GeAsSe, 2D sheet, +2% uniaxial strain in its plane, at right angles to a shortest lattice vector; HSE06@PBE; electron affinity (EA) 3.67 eV
HfWN (P31m), +2.4% biaxial strain in the (11-20) plane, other dimensions held; SevenNet-0 (machine-learned potential); total energy per atom referenced to zero strain 25.50 meV atom⁻¹; average in-plane stress (tensile positive) 11.41 GPa
GeBiSbSe4 (No. 119), at 2 GPa; DFT (PBEsol); relative change in volume ΔV/V_0 -3.237 %
rhombohedral graphite (C) (R-3m), started as C2/m; GFN1-xTB (tight binding); volume per atom 8.5 Å³ per atom; vs experiment: volume 8.74 Å³/atom (diffraction)